{"compound": "ZrPtSe3Te", "space_group": "#8", "method": "BEEF-vdW", "electronic density of states near the Fermi level (within about 0.4 eV) [states/eV per atom]": 0.248}
{"compound": "Rb2NiSb2", "system": "(100) surface slab, around 7 Å in thickness, indices relative to the ordered structure's axes, outermost Sb exchanged for As", "method": "DFT (LDA)", "EA [eV]": 1.47}
{"compound": "UCuAs2", "space_group": "#129", "system": "silver dopant on a copper site, sublattice concentration 1/8", "method": "DFT (LDA)", "electronic density of states near the Fermi level (within about 0.4 eV) [states/eV per atom]": 1.646, "spin polarization ratio near the Fermi energy [%]": 72.62, "total magnetic moment per cell [μ_B]": 17.09, "largest on-site spin moment [μ_B]": 1.861}
{"compound": "Ge5Te6", "space_group": "#12", "method": "mTASK", "electronic density of states near the Fermi level (within about 0.4 eV) [states/eV per atom]": 0.442}
{"compound": "TiRh4Al3", "space_group": "#123", "system": "neutral aluminum monovacancy (site 3 of 3), supercell size: 32 atoms", "method": "DFT (r2SCAN)", "electronic density of states near the Fermi level (within about 0.4 eV) [states/eV per atom]": 0.344}
{"compound": "CoNi", "space_group": "#164", "method": "hybrid DFT (HSE06)", "total magnetic moment per atom [μB/atom]": 1.32, "observed": "CoNi (alloy, Fm-3m): saturation moment per atom = 1.235 μB (magnetic induction)"}
{"compound": "wurtzite MgTe", "space_group": "P63mc", "system": "Co substituting for Mg, 1 in 24", "method": "mTASK", "total magnetic moment per cell [μ_B]": 2.991, "largest on-site spin moment [μ_B]": 2.626}
{"compound": "MnFe2Ni2", "space_group": "#123", "method": "hybrid DFT (HSE06)", "electronic density of states near the Fermi level (within about 0.2 eV) [states/eV per atom]": 0.397, "spin polarization ratio near the Fermi energy [%]": -46.76, "largest on-site spin moment [μ_B]": 3.926}
{"compound": "Mg3Zn3S4Se2", "space_group": "#8", "system": "aluminum dopant on a zinc site (site 1 of 3), 11.1% Al doping", "method": "hybrid DFT (HSE06)", "remark": "doubtful: the k-mesh, or the interpolation on it, may be too coarse", "theoretical largest gap near EF [eV]": 3.254}
{"compound": "Hf6RuAl2", "space_group": "#189", "system": "neutral ruthenium antisite on the hafnium site (13-fold site), 27-atom cell, chemical potentials of the pure elements", "method": "PET-MAD-S 1.6 (machine-learned potential)", "energy of formation [eV]": 0.41}
{"compound": "Mo2Co3Si4", "space_group": "#44", "system": "(010) surface, 5.8 Å thick film", "method": "SOGGA", "electronic density of states near the Fermi level (within about 0.2 eV) [states/eV per atom]": 0.709}
{"compound": "MgSn2As2", "space_group": "R-3m", "system": "(11-20) surface, 8.1 Å film", "method": "SG4", "electronic density of states near the Fermi level (within about 0.2 eV) [states/eV per atom]": 0.168}
{"compound": "D022 VAl3", "system": "yttrium dopant on a vanadium site, sublattice concentration 1/9", "method": "DFT (r2SCAN)", "electronic density of states near the Fermi level (within about 0.4 eV) [states/eV per atom]": 0.287}
{"compound": "TiNb3", "space_group": "#225", "system": "scandium dopant on a titanium site, sublattice concentration 1/8", "method": "DFT (r2SCAN)", "electronic density of states near the Fermi level (within about 0.4 eV) [states/eV per atom]": 1.570}
{"compound": "Hf2Zr3C2N3", "space_group": "#139", "system": "(110) surface, 9.2 Å thick film", "method": "DFT (PBEsol)", "E_vac − EF [eV]": 2.74}
{"compound": "NbRu5NiAl5", "space_group": "#119", "system": "neutral aluminum monovacancy (site 1 of 3), 24-atom cell, chemical potentials of the pure elements", "method": "vdW-DF-cx", "remark": "doubtful: it includes the strain energy of another functional's geometry", "energy of formation [eV]": 4.90}